Simulation summary

With HSEsol, we obtain for a (100)-oriented surface of AgZnPO4 [I-4, No. 82] (10.2-Å-thick slab) a computed bandgap energy of 3.77 eV.

With vdW-DF-cx, we obtain for a (010)-oriented surface of double perovskite LiLa2SbO6 (8.6-Å-thick slab) a computed bandgap energy of 2.54 eV.

Calculations on HfVO4 [I41md, No. 109] with r2SCAN yield a computed bandgap energy of 0.00 eV.

With HSE06, we obtain for BaIr2 [P4332, No. 212] a computed bandgap energy of 0.00 eV.

With mBEEF, we obtain for RbAuS2 [Cmcm] a computed bandgap energy of 1.42 eV.

Calculations on an isolated sheet of Ti2ZrMoTe8 [P2/m, No. 10] (layer number N = 1) with PBEsol+DMFT (remark: not the ground state) yield a computed bandgap energy of 0.00 eV.

Calculations on RhCo4Al5 [P4/mmm, No. 123] with HSE06 yield a computed bandgap energy of 0.00 eV.

With r²SCAN+SOC, we obtain for a (100)-oriented surface of Hf2In5 [P4/mbm, No. 127] (5.1-Å-thick slab) a computed bandgap energy of 0.00 eV.

With HSE12s, we obtain for Ru2Co2NiAl5 [Amm2, No. 38] a computed bandgap energy of 0.00 eV.

Calculations on a (100)-oriented surface of WMo10 [C2/m, No. 12] (4.8-Å-thick slab) with r²SCAN+SOC yield a computed bandgap energy of 0.00 eV.

With r2SCAN, we obtain for a (101)-oriented surface of SnGeSe4 [P-42c, No. 112] (5.0-Å-thick slab) a computed bandgap energy of 1.86 eV.

Calculations on MgCd3PdPtCu6 [R3m, No. 160] with PBEsol yield a computed bandgap energy of 0.00 eV.

With PBEsol, we obtain for vacancy-ordered double perovskite Rb2ZrCl6 [Fm-3m, No. 225] a computed bandgap energy of 3.53 eV.

With HSE06, we obtain for CePd2Si2 [I4/mmm] a computed bandgap energy of 0.00 eV. Experiment gives it a band gap of 0 eV (a metal, no gap).

Calculations on a (010)-oriented surface of Ga3Al2N2P3 [Cm, No. 8] (3.6-Å-thick slab) with HSE06 yield a computed bandgap energy of 3.24 eV.

Calculations on a (010)-oriented surface of Ga4Se3Te3 [Cm, No. 8] (8.1-Å-thick slab) with HSE06 yield a computed bandgap energy of 2.35 eV.

Calculations on TaSnPtS6 [Cm] with HSE06 yield a computed bandgap energy of 0.00 eV.

Calculations on CrPd4 [I4/m, No. 87] with HSE06 (remark: not the ground state) yield a computed bandgap energy of 0.00 eV.

With HSE06, we obtain for a (100)-oriented surface of LaO2 [P-1, No. 2] (8.8-Å-thick slab) a computed bandgap energy of 0.00 eV.

Calculations on a (100)-oriented surface of CdZn2S3 [Imm2, No. 44] (5.8-Å-thick slab) with HISS yield a computed bandgap energy of 3.69 eV.

With HISS, we obtain for a (001)-oriented surface of CoTeO3 [Pnma, No. 62] (10.5-Å-thick slab) (remark: not the ground state) a computed bandgap energy of 4.81 eV.

Calculations on Tl2CO3 [C2/m] with r2SCAN yield a computed bandgap energy of 3.26 eV.

Calculations on a (010)-oriented film of Sr4RhAg (approximately 14 Å thick, indexed in the unit cell of the ordered structure) with WC yield a computed bandgap energy of 0.00 eV.

With HSE06, we obtain for a (001)-oriented film of ZrTiSn (approximately 8 Å thick, indexed in the unit cell of the ordered structure) a computed bandgap energy of 0.00 eV.